First-principles data

At the PW91 level, MnP-type NiSi (+2.4% uniaxial strain along [001], other dimensions held) shows an electronic density of states near the Fermi level (within about 0.2 eV) of 0.313 states/eV per atom, an energy relative to the unstrained structure of 5.120 meV per atom and an applied uniaxial stress (σ > 0 for tension) of 5.145 GPa.
According to r2SCAN meta-GGA, RuGe (space group P6_3/mmc, #194) (started as NiAs type) has a formation energy of -0.16 eV per atom.
At the PBE+D3(BJ) level, AlB7N8 (space group Pmm2, #25) shows a volume of 9.7 Å³ per atom.
In the lab, Ni (bcc, Im-3m) shows a saturation moment per atom of 0.52 μB (film, grown on GaAs(100), thickness up to 3.5 nm). According to DFT (PBE), bcc Ni has a total magnetic moment per atom of 0.55 μB/atom.
At the PET-OMAD-S (machine-learned potential) level, WMo3 (space group Cmmm, #65) (-1.5% uniaxial strain along [010]) shows a volume of 15.4 Å³ per atom.
According to DFT (PBE), TaW4GeSi9 (space group I4mm, #107) (+1% biaxial strain in the (001) plane) has a unit cell dimension a of 3.282 Å, a lattice parameter c of 39.78 Å, a mass density of 9.624 g/cm^3, an average nearest-neighbour interatomic distance of 2.622 Å, a minimum distance from Ta to its nearest neighbors of 2.683 Å and a longest Ta–neighbour distance in the first coordination sphere of 2.694 Å.
According to DFT (PBE), WMoPt3Al7 (space group P312, #149) (-4.5% biaxial strain in the (11-20) plane) has a volume of 14.7 Å³ per atom.
At the DFT-LDA level, CuAlTe2 (space group Amm2, #38) shows an electronic density of states near the Fermi level (within about 0.2 eV) of 0.233 states/eV per atom and an average Fermi velocity of 8.906 10⁵ m/s.
When unstrained SnO2 (rutile, P42/mnm) is measured, the highest zone-centre phonon is 776 cm⁻¹ (B2g Raman). At the DFT (PBE) level, tetragonal rutile SnO2 (-1.5% biaxial strain in the (001) plane) (remark: without LO-TO splitting) shows a highest phonon wavenumber at q = 0 (without LO–TO splitting) of 731 cm-1.
At the PBE0@PBE level, In2GeSnO7 (space group Cm, #8) shows a computed direct band gap of 3.958 eV.
At the PBEsol+D3(BJ) level, In3GaN4 (space group P3m1, #156) (+1.5% biaxial strain in the (0001) plane) shows an energy relative to the unstrained structure of 5.059 meV per atom and a mean in-plane stress σ_∥ (positive = tensile) of 3.995 GPa.
At the DFT-LDA level, a sheet of CuBr shows a frequency of the lowest Γ-point optical mode (negative values denote imaginary frequencies) of 60.60 cm-1.
At the HSE06@PBE level, cotunnite-type CaH2 (-2.4% biaxial strain in the (010) plane) shows a computed band-gap energy of 4.06 eV.
According to MACE-MPA-0 (machine-learned potential), LaAgOTe (space group P3m1, #156) has a frequency of the lowest Γ-point optical mode (negative values denote imaginary frequencies) of 30.73 cm-1.
Experimentally, SrTiO3 (Pm-3m) has a volume of 11.85 Å³/atom (diffraction). At the DFT (PBEsol) level, SrTiO3 (space group R3m, #160) shows a volume of 11.8 Å³ per atom.
According to AM05, KCdSb (space group P4/nmm) (-1.5% uniaxial strain along [110]) (remark: doubtful) has a frequency of the lowest Γ-point optical mode (negative values denote imaginary frequencies) of 33.49 cm-1.
According to r2SCAN meta-GGA, ZrNbN2 (space group R-3m, #166) has an electronic density of states near the Fermi level (within about 0.2 eV) of 0.352 states/eV per atom and an average Fermi velocity of 8.409 10⁵ m/s.
Measurements on CrN (orthorhombic, Pnma) find an ordered moment of 2.4 μB (for Cr). At the DFT (PBEsol) level, CrN (space group I4/mmm, #139) shows an electronic density of states near the Fermi level (within about 0.4 eV) of 0.635 states/eV per atom and a maximum site-projected spin moment of 2.065 Bohr magnetons.
At the vdW-DF2 level, WMoO6 (space group P4/mmm, #123) (at 5 GPa) shows an electronic density of states near the Fermi level (within about 0.2 eV) of 0.116 states/eV per atom.
According to DFT (PBEsol), Nd2V2O7 (space group Fd-3m) (+1.5% biaxial strain in the (001) plane) has an electronic density of states near the Fermi level (within about 0.4 eV) of 1.307 states/eV per atom, a spin polarisation in the vicinity of the Fermi level of 99.01 %, a maximum site-projected spin moment of 2.860 Bohr magnetons and a mean in-plane stress σ_∥ (positive = tensile) of 4.766 GPa.
According to DFT-LDA, ZrGeO4 (space group R-3m, #166) (+2.4% shear strain between [1-100] and [0001]) has an effective mass of electrons of 0.85 mₑ.
At the WC level, LaYNb2O8 (space group C2, #5) shows a computed direct band gap of 3.639 eV.
At the r2SCAN meta-GGA level, In8P3As5 (space group Pm, #6) shows a volume of 27.4 Å³ per atom.
According to DFT (PBEsol), Co4NiSi10 (space group R-3m, #166) (+2% biaxial strain in the (0001) plane) has a unit cell dimension a of 3.836 Å, a lattice parameter c of 45.51 Å, a mass density of 4.942 g/cm^3, an average nearest-neighbour interatomic distance of 2.291 Å, a minimum distance from Si to its nearest neighbors of 2.259 Å and a longest Si–neighbour distance in the first coordination sphere of 2.723 Å.
At the DFT (PBE) level, KGeAsBr2 (space group P-6m2) (at 1.5 GPa) shows a unit cell dimension a of 4.414 Å, a lattice parameter c of 9.310 Å, a mass density of 3.662 g/cm^3 and an average nearest-neighbour interatomic distance of 2.750 Å.
According to SevenNet-l3i5 (machine-learned potential), CoCuAl2 (space group P4/mmm, #123) (at 2 GPa) (remark: doubtful: it relaxed to a cell whose proportions differ from the given one's by over 8%) has a volume of 12.6 Å³ per atom.
According to PET-OMat-S (machine-learned potential), SnSi7C4Ge4 (space group P3m1, #156) (+1.6% biaxial strain in the (0001) plane) has a volume of 16.8 Å³ per atom.
According to DFT (PBE), Ga2AlPAs2 (space group Pm, #6) has an isotropic aggregate V_P of 5.449 km s⁻¹, a transverse elastic wave velocity in the polycrystal of 3.199 km s⁻¹ and an elastic-constant Debye temperature T_D of 373.1 K.
According to PBE+U, InCoVF6 (space group P4_2nm, #102) has a volume of 14.2 Å³ per atom.
According to Stillinger-Weber (force field), a 2D sheet of MoSeTe (+3% uniaxial strain along a shortest lattice vector) has a frequency of the lowest Γ-point optical mode (negative values denote imaginary frequencies) of 136.1 cm-1.
At the r2SCAN meta-GGA level, BaAu2O4 (space group I41/a) (remark: doubtful) shows a formation energy of -1.25 eV per atom.
At the r2SCAN meta-GGA level, B2 AgZn (remark: doubtful) shows an average Fermi velocity of 14.67 10⁵ m/s.